First-principles data

According to r²SCAN, Cr3Ag2SbS8 (R-3m, #166) (remark: without LO-TO splitting) has a top optical phonon of 378 cm-1.

As measured, AlN (F-43m) has a highest zone-centre phonon of 646 cm⁻¹ (film, infrared spectroscopic ellipsometry). According to r²SCAN, AlN (R3m, #160) (remark: without LO-TO splitting) has a top optical phonon of 873 cm-1.